First-principles data

When ordered Hg₀.₂Zn₀.₈S₀.₆Se₀.₄ (R3m) is calculated with PET-MAD-S 1.6+D3(BJ) (machine-learned potential), the single-crystal elastic constant C44 is 22.50 GPa, the ν_VRH is 0.326, the v_L (polycrystal) is 4.327 km/s, the S-wave velocity of the polycrystalline material is 2.199 km/s and the Debye characteristic temperature from elastic data is 263.0 K.

When LaCa₂CP (P4mm) (P = 2 GPa) is calculated with r2SCAN, the cell length a is 4.571 Å, the c-axis length is 5.892 Å, the calculated density is 3.534 g/cm³, the average nearest-neighbor distance ⟨d_NN⟩ is 2.466 Å, the minimum distance from La to its nearest neighbors is 2.237 Å and the maximum distance from La to its first-shell neighbors is 2.237 Å.

We ran HSE06 on Mg₂BaP₂ (P3̄m1) and found that its computed E_g^dir is 2.499 eV.

We ran PBE on V₄Mn₂Si₃Ge₂ (Ibam) and found that its V/N is 13.2 Å^3/atom.

When Cu₃Ru (Cmmm) is calculated with PET-OMat-S (machine-learned potential), the shear modulus (VRH average) is 68.07 GPa, the modulus of elasticity (Hill average) is 180.7 GPa, the ν_VRH is 0.327, the v_L (polycrystal) is 5.224 km/s, the S-wave velocity of the polycrystalline material is 2.646 km/s and the Debye characteristic temperature from elastic data is 381.0 K.

We ran PBE+D3(BJ) on ZrSSe (P-3m1) and found that its calculated density is 4.968 g/cm³, its average nearest-neighbor distance ⟨d_NN⟩ is 2.615 Å, its cell length a is 3.594 Å, its c-axis length is 12.09 Å and its avg. NN distance at the Zr site (6 neighbors) is 2.639 Å.

When CoRuNb₂ (P4/mmm) is calculated with PBEsol (remark: not the ground state), the bulk modulus K is 227 GPa.

We ran PBEsol on face-centered cubic Ir and found that its V/N is 14.1 Å^3/atom. Measurements on Ir (Fm-3m) find a volume of 14.15 Å³/atom (diffraction).

We ran PET-MAD-S 1.6 (machine-learned potential) on AgPd₂ (Cmcm) (P = 8 GPa) and found that its V/N is 14.9 Å^3/atom.

When Al₆WTi (P4/mmm) (biaxially strained by -2.4% in the (001) plane, cell otherwise fixed) is calculated with EAM (force field) (remark: doubtful: it relaxed to a cell whose proportions differ from the given one's by over 8%; without LO-TO splitting), the highest Γ-point phonon frequency is 316 cm⁻¹.

We ran PET-OMat-S (machine-learned potential) on Sn₃Ge₂Pb (P3m1) and found that its formation energy from the elements is 0.16 eV per atom.

When CaCd2 (P63/mmc) is calculated with r2SCAN, the V/N is 24.9 Å^3/atom.